Calculated properties

Crystal	Space group	Case	Method	Remark	Result	experiment
Li₁₆Nb₂N₈O	R3̄	biaxial ε_∥ = +0.75%, (112̄0) plane	DFT-PBE	-	cell parameter a 6.003 Å; unit-cell parameter c 25.65 Å; mass density 2.660 g/cm^3; mean NN distance 2.015 Å; shortest bond length from O to its first coordination sphere 1.976 Å; longest O bond length in the first coordination shell 2.057 Å	unstrained Li16Nb2N8O (R-3): a = 5.984 Å (single crystal, single-crystal diffraction)
ordered LiTa₀.₅Nb₀.₅O₃	R3	biaxial ε_∥ = +1.5%, (112̄0) plane	CHGNet 0.3.0 (machine-learned potential)	-	E_strained − E_unstrained 2.861 meV per atom; mean biaxial stress (tension positive) 2.685 GPa	-
smithsonite (ZnCO3)	R-3c	+0.5% uniaxial strain along [1-100]	DFT-PBEsol	-	cell parameter a 4.672 Å; unit-cell parameter c 14.85 Å; mass density 4.466 g/cm^3; mean NN distance 1.452 Å; shortest bond length from Zn to its first coordination sphere 2.098 Å; longest Zn bond length in the first coordination shell 2.110 Å	unstrained ZnCO3 (calcite type (smithsonite), R-3c): a = 4.653, c = 15.025 Å (299 K, X-ray diffraction); unstrained ZnCO3 (trigonal, R-3c): density 4398 kg/m³ (298 K)
NaLiAl2S4	C2221	-	optB88-vdW	-	theoretical band gap E_g 3.43 eV	-
ordered Hg₀.₅Cd₀.₅Se₀.₅Te₀.₅	P3m1	cell parameters taken from HgZnSeTe	MACE-MPA-0 (machine-learned potential)	-	lowest zone-centre optic mode frequency (negative when imaginary) 18.57 1/cm	-
V₂TaMoC₄	C2/m	-	DFT-PBEsol	-	mean density of states in a window of roughly ±0.2 eV centred on E_F 0.456 states/eV per atom	-
Cd4Zn4STe7	Cm	+1% biaxial strain in the (100) plane	DFT-PBE	-	mean atomic volume 31.7 A^3/atom	-
ordered W₀.₅Mo₀.₅Al₅	P312	biaxial ε_∥ = +2%, (0001) plane	MACE-MPA-0 (machine-learned potential)	-	mean atomic volume 15.6 A^3/atom	-
ordered PbS₀.₂₅Se₀.₇₅	Imma	-	DFT-PBE	doubtful: it includes the strain energy of another functional's geometry	formation energy from the elements -0.58 eV per atom	-
rock-salt NbC	Fm3̄m	biaxial ε_∥ = +1.6%, (001) plane	optB88-vdW	without LO-TO splitting	highest-frequency Γ mode without LO–TO splitting 525 1/cm	unstrained NbC (Fm-3m): zone-centre TO phonon 17 THz, or 567 cm⁻¹ (zone-centre optical mode, TO and LO not distinguished)
MnFePtNi₉	Amm2	-	DFT-PBEsol	-	magnetic moment 0.99 μ_B/atom	-
RbCdI₃	P6₃mc	-	DFT-PBEsol	without LO-TO splitting	highest-frequency Γ mode without LO–TO splitting 146 1/cm	-
RuIr2NbO8	Cmm2	-	DFT-PBE	-	magnetic moment 0.05 μ_B/atom	-
RuAg₂	Fm3̄m	-	DFT-PBE	-	mean atomic volume 20.1 A^3/atom	-
ordered PdSi₀.₂₅Ge₀.₇₅	I4mm	-2.4% [100] uniaxial strain	DFT-PBE	-	unit-cell parameter c 10.47 Å; mass density 8.969 g/cm^3; mean NN distance 2.555 Å; shortest bond length from Pd to its first coordination sphere 2.514 Å; longest Pd bond length in the first coordination shell 3.039 Å; mean transverse normal strain 0.573 %	-
HgMnSeTe	P3m1	-	DFT (LDA)	without LO-TO splitting	highest-frequency Γ mode without LO–TO splitting 208 1/cm	-
ZrS₂	-	two-dimensional crystal, biaxial in-plane strain ε = -0.75%	GFN1-xTB (tight binding)	without LO-TO splitting	highest-frequency Γ mode without LO–TO splitting 290 1/cm	-
Bi₂InSbS₆	-	two-dimensional crystal	DFT-PBE	doubtful	ionization potential (IP) 5.89 eV	-
Au₂In	Amm2	+3% equibiaxial strain in (001), other strain components zero	DFT-PBE	-	mean NN distance 2.941 Å; shortest bond length from Au to its first coordination sphere 2.919 Å; longest Au bond length in the first coordination shell 3.475 Å	-
NbSi₄C₅	I4̄m2	+1% [001] uniaxial strain	SevenNet-0 (machine-learned potential)	-	mean atomic volume 11.2 A^3/atom	-
TaVO₅	Pmn2₁	+3% equibiaxial strain in (100), other strain components zero	AM05	-	theoretical band gap E_g 1.69 eV	-
ordered Bi₂S₁.₅Te₁.₅	R3m	+4.5% equibiaxial strain in (001), other strain components zero	optB88-vdW	-	theoretical minimum direct band gap 0.353 eV	unstrained Bi2S1.5Te1.5 (alloy, R-3m): band gap 0.2 eV (ARPES at 10-80 K)
Au₃NiSn₄	P3̄m1	-	rSCAN	doubtful: it includes the strain energy of another functional's geometry	formation energy from the elements -0.16 eV per atom	-
ordered In₀.₇₅Ga₀.₂₅P	P4̄3m	-	HSE06@PBE	-	theoretical band gap E_g 1.56 eV	In0.75Ga0.25P (P63mc): band gap 1.6 eV (nanostructure, 10 K, photoluminescence assigned to band-to-band emission)